Calculated properties

r2SCAN+U gives monoclinic Cr₂CsO₈Ti (#12) a magnetic moment on the chromium atom of 0.39 μB and a magnetic moment on the titanium atom of 0.19 μB.
r2SCAN+U+rVV10 gives orthorhombic Cl₂CrO₂Sc (#25) a magnetic moment on the chromium atom of 2.49 μB.
r2SCAN+U predicts that tetragonal F₇Fr₃Mo (#127) has a magnetic moment on the molybdenum atom of 1.09 μB.
DFT-r2SCAN gives cubic CY₃Zn (#221) a magnetic moment on the yttrium atom of 0.06 μB, a magnetic moment on the zinc atom of 0.23 μB and a magnetic moment on the carbon atom of -0.04 μB.
r2SCAN+U gives monoclinic VBO₃ (vanadium borate) (#11) a magnetic moment on the vanadium atom of 1.57 μB.
r2SCAN+U+rVV10 predicts that trigonal Cl₆CsMgMo (#149) has a magnetic moment on the molybdenum atom of 2.16 μB.
r2SCAN+rVV10 gives trigonal Cl₆MgNaNp (#163) a magnetic moment on the neptunium atom of 3.69 μB.
r2SCAN+rVV10 predicts that CrSiTe3 (R-3) has a magnetic moment on the chromium atom of 3.20 μB and a magnetic moment on the tellurium atom of -0.08 μB. When it is measured, the ordered moment is 2.8 μB (rhombohedral van der Waals layered, single crystal, for Cr, 2 K, isothermal magnetization).
DFT-r2SCAN gives Fe3Si (I4/mmm) a magnetic moment on the silicon atom of -0.14 μB.
r2SCAN+U predicts that Na3UF7 (Cm) has a magnetic moment on the uranium atom of 1.67 μB.
DFT-r2SCAN predicts that cubic AlBa₂IrO₆ (#225) has a magnetic moment on the iridium atom of 0.77 μB and a magnetic moment on the oxygen atom of 0.15 μB.
DFT-r2SCAN predicts that monoclinic Ag₂CoLa₄ (#12) has a magnetic moment on the cobalt atom of 0.51 μB.
r2SCAN+rVV10 predicts that monoclinic Cs₂Pa₂PuTe₆ (#12) has a magnetic moment on the protactinium atom of 1.21 μB and a magnetic moment on the plutonium atom of 5.26 μB.
DFT-r2SCAN predicts that monoclinic FePdPt (#15) has a magnetic moment on the iron atom of 3.40 μB, a magnetic moment on the palladium atom of 0.28 μB and a magnetic moment on the platinum atom of 0.35 μB.
DFT-r2SCAN predicts that rhombohedral Fe₈ZnZr₃ (#160) has a magnetic moment on the zinc atom of -0.12 μB.
DFT-r2SCAN gives monoclinic LiO₆OsPb₂ (#14) a magnetic moment on the osmium atom of 0.50 μB.
DFT-r2SCAN predicts that RbAmO2 (R-3m) has a magnetic moment on the americium atom of 5.47 μB and a magnetic moment on the oxygen atom of -0.06 μB.
r2SCAN+rVV10 predicts that tetragonal Ba₄Co₂I₅Se₄ (#87) has a magnetic moment on the selenium atom of 0.05 μB.
r2SCAN+U predicts that orthorhombic Cr₂O₈TaZr (#65) has a magnetic moment on the chromium atom of 2.22 μB.
DFT-r2SCAN predicts that cubic EuH₃Li (#221) has a magnetic moment on the europium atom of 6.76 μB.
DFT-r2SCAN predicts that tetragonal CoCuSb (#129) has a magnetic moment on the cobalt atom of 1.54 μB and a magnetic moment on the antimony atom of -0.04 μB.
r2SCAN+rVV10 gives monoclinic NpRb₃Te₆Y₂ (#12) a magnetic moment on the neptunium atom of 3.85 μB.
DFT-r2SCAN gives Ni2Pt (Immm) a magnetic moment on the nickel atom of 0.90 μB and a magnetic moment on the platinum atom of 0.38 μB.
DFT-r2SCAN predicts that cubic C₆CoMn₂₂ (#225) has a magnetic moment on the cobalt atom of 1.17 μB.
DFT-r2SCAN gives tetragonal Am₂O₂Pb (#139) a magnetic moment on the lead atom of -0.27 μB, a magnetic moment on the americium atom of 5.46 μB and a magnetic moment on the oxygen atom of -0.11 μB.
r2SCAN+rVV10 gives Cs2Ce2US6 (C2/m) a magnetic moment on the cerium atom of 0.99 μB and a magnetic moment on the uranium atom of 1.91 μB.
r2SCAN+U gives orthorhombic CrF₈Li₅ (#65) a magnetic moment on the chromium atom of 2.39 μB.
DFT-r2SCAN gives orthorhombic Ag₃CrS₄ (#31) a magnetic moment on the chromium atom of 1.44 μB.
DFT-r2SCAN predicts that orthorhombic EuIn₂Ni (#63) has a magnetic moment on the europium atom of 6.79 μB and a magnetic moment on the nickel atom of -0.10 μB.
DFT-r2SCAN predicts that tetragonal AlFe₂Ni₉ (#123) has a magnetic moment on the iron atom of 3.20 μB and a magnetic moment on the aluminum atom of -0.04 μB.
DFT-r2SCAN predicts that trigonal CsHgO₈S₂ (#147) has a magnetic moment on the mercury atom of 0.11 μB.
DFT-r2SCAN predicts that monoclinic Na₃O₆RuSc₂ (#12) has a magnetic moment on the ruthenium atom of 0.66 μB.